Formula; Symmetry; System; experiment; Theory; Remark; Result
gamma-silicon nitride; Fd-3m; -; "Poisson's ratio = 0.28 (γ, 298 K), Vickers hardness = 35 GPa, longitudinal speed of sound = 12.55 km/s (cubic spinel (gamma), ceramic, Brillouin scattering), transverse speed of sound = 7.84 km/s (cubic spinel (gamma), ceramic, Brillouin scattering); Si3N4 (phase not stated): Debye temperature = 1150 K"; DFT (PBEsol); -; "Poisson's ratio (Hill) 0.176; Vickers hardness predicted by an empirical model 38.46 GPa; aggregate compressional wave velocity VP 12.72 km/s; transverse acoustic velocity vT in polycrystalline form 7.971 km/s; elastic-constant Debye temperature TD 1291 K"
C15 Pt2Ca; -; -; -; vdW-DF2; -; "Poisson's ratio (Hill) 0.329; aggregate compressional wave velocity VP 3.696 km/s; transverse acoustic velocity vT in polycrystalline form 1.867 km/s; elastic-constant Debye temperature TD 226.3 K"
calcium metatantalate; Fm-3m; -; -; DFT (PBE); -; "Poisson's ratio (Hill) 0.274; aggregate compressional wave velocity VP 7.234 km/s; transverse acoustic velocity vT in polycrystalline form 4.039 km/s; elastic-constant Debye temperature TD 557.1 K"
silver arsenide; Pm-3m; -; -; DFT (PBEsol); doubtful; "Poisson's ratio (Hill) 0.381; aggregate compressional wave velocity VP 3.962 km/s"
gallium(III) phosphide; F-43m; constrained to the InP lattice; "unstrained GaP (sphalerite, F-43m): Debye temperature = 446 K; unstrained GaP (zincblende, F-43m): Poisson's ratio = 0.307"; LAK; -; "Poisson's ratio (Hill) 0.014; aggregate compressional wave velocity VP 4.954 km/s; transverse acoustic velocity vT in polycrystalline form 3.477 km/s; elastic-constant Debye temperature TD 376.0 K"
half-Heusler ScNiBi; F-43m; -; -; DFT (PBEsol); -; "Poisson's ratio (Hill) 0.252; aggregate compressional wave velocity VP 4.518 km/s; transverse acoustic velocity vT in polycrystalline form 2.600 km/s; elastic-constant Debye temperature TD 319.1 K"